{"formula": "lutetium-doped GaN, hexagonal BN-like polymorph with planarity enforced, 16.7% cation-site doping", "case": "clamped to the wurtzite phase's (0001) plane at -1% biaxial strain, one quasi-random Ga40Lu8N48 cell", "xc": "r²SCAN+rVV10", "remark": "not checked against measurements", "lattice constant a [Å]": 3.233, "lattice constant c [Å]": 5.199}
{"formula": "Heusler Ni2TiGa", "measured": "a = 5.88 Å (diffraction)", "xc": "r²SCAN", "remark": "the lattice has imaginary phonons at 295 K in one or more functionals", "lattice constant a [Å]": 5.832}
{"formula": "sphalerite-type ZnO with Cd occupying 33.3% of the cation sublattice", "case": "stress-free, one quasi-random Zn32Cd16O48 cell", "xc": "r²SCAN", "remark": "not checked against measurements", "lattice constant a [Å]": 4.716}
{"formula": "rutile TiO2 with 1 Al for Ti and 1 Sb for Ti in 8 formula units", "case": "lowest arrangement found, stress-free, space group Imm2, the ideal rutile cell's axes a ≤ b", "xc": "LDA", "remark": "not checked against measurements", "lattice constant a [Å]": 4.547, "lattice constant b [Å]": 4.547, "lattice constant c [Å]": 2.935, "volume per formula unit [Å³]": 30.34, "largest deviation of a cell angle from 90° [degrees]": 0.1}